ZrMo2SiC4 (space group P3m1), (11-20)-oriented surface, 3.4 Å film by AM05 -> density of states within about 0.2 eV of the Fermi energy 0.635 states/eV per atom
InNbO4 (space group P2/c), lithium on the indium site, 1 in 8 by LDA -> total spin magnetic moment of the cell 1.999 μB, largest local magnetic moment (spin contribution) 0.477 μB
thoreaulite (Ta2SnO6) by MACE-MPA-0 (machine-learned potential) -> mean atomic volume 13.4 Å³/atom; vs measured: Ta2SnO6 (Cc): volume 12.85 Å³/atom (diffraction)
MnCl2Br2 (space group P-1), Nb substituting for Mn, 1 in 6 by LDA -> total spin magnetic moment of the cell 16 μB, largest local magnetic moment (spin contribution) 3.492 μB
ordered Cd0.8Hg0.2O (space group C2/m), (100)-oriented surface, 19.3 Å film by HSE06 (remark: doubtful) -> electron affinity 4.82 eV
Nb8Fe2PdSb4 (space group C2), molybdenum on the niobium site, 1 in 16 by r2SCAN -> density of states within about 0.4 eV of the Fermi energy 0.720 states/eV per atom
MgAg2SiS4 (space group I-42m), (100) surface, 13.7 Å film by PBEsol -> electron affinity 5.18 eV
AuInTe2, neutral Au vacancy in a sheet, 32-atom cell by HSE12 -> theoretical largest gap near EF 1.481 eV, theoretical electronic gap between occupied and empty levels 1.481 eV, total spin magnetic moment of the cell 1 μB, largest local magnetic moment (spin contribution) 0.334 μB
TiPd7Cu4 (space group P-3m1) by rVV10 -> density of states within about 0.4 eV of the Fermi energy 0.722 states/eV per atom
YZr4N4 (space group I4/m), (001)-oriented surface, 9.1 Å film by PBEsol -> surface energy γ 1.61 J/m^2
LaTiIr2Ga (space group I-4m2) by r2SCAN -> mean atomic volume 19.3 Å³/atom
Sr2Ni2As2N (space group C2/m), (010) surface, 9.9 Å film by HSE06 (remark: doubtful: it includes the strain energy of another functional's geometry) -> surface energy γ 0.91 J/m^2
CsUCuS3 (space group Cmcm) by PBEsol+SOC -> density of states within about 0.4 eV of the Fermi energy 0.848 states/eV per atom, largest local magnetic moment (spin contribution) 1.620 μB, magnitude of the largest atomic orbital magnetic moment 2.259 μB
Cs3SO4F (space group P-43m), chlorine on the fluorine site, 1 in 4 by PBEsol -> substitution energy 1.93 eV
Zr5CN4 (space group Immm) by PET-OMAD-S (machine-learned potential) -> mean atomic volume 12.0 Å³/atom
TiTa5W6 (space group Immm), (001) surface, 20.3 Å film by PBEsol -> vacuum work function 4.88 eV
NaMnCl3 (space group R-3) by HSE12s -> net magnetization 1.00 μ_B/atom
Sc4CuAg3O8 (space group Imm2) by SevenNet-0 (machine-learned potential) -> modulus of rigidity (Hill average) 36.33 GPa, Young's modulus E in the Hill approximation 99.44 GPa, maximum phonon frequency at Γ (simulation cell) 658.3 cm^-1, energy of mixing ΔE_mix (reference states: ScCuO2 and ScAgO2, both in space group P63/mmc) 7.302 meV/atom, Poisson's ratio (Voigt–Reuss–Hill average) 0.368, vL (polycrystal) 5.806 km s⁻¹
Ta3Te4 (space group P63/m), (0001)-oriented surface, 5.3 Å film by HISS -> theoretical band-gap energy 0.00 eV
RuIrCu2Al8 (space group C222), zinc on the aluminum site (next to 11 Al, 2 Cu, 1 Ir and 1 Ru), 1 in 24 by r2SCAN -> substitution energy 0.60 eV
TiRh4ZnInGa (space group I-4m2) by PBEsol -> mean atomic volume 14.2 Å³/atom
Ru2Al3 (space group I4/mmm), (110)-oriented surface, 8.7 Å film by r2SCAN -> ⟨dNN⟩ 2.524 Å, separation of the film's two opposite outermost atomic planes 6.660 Å, minimum interatomic distance 2.482 Å
FrRb2Br3 (space group P-3m1), (10-10)-oriented surface, 4.3 Å film by HSE06 -> E_vac − E_VBM 5.88 eV
Mg2Ni3B (space group R-3m), gold on the nickel site, 1 in 12 by LDA -> density of states within about 0.4 eV of the Fermi energy 0.447 states/eV per atom